Computed values

3C-SiC (F-43m), -2.4% uniaxial strain along [001] | RPBE | atomic volume: 10.5 Å3/atom; vs experiment: unstrained SiC (F-43m): volume = 10.35 Å³/atom (diffraction)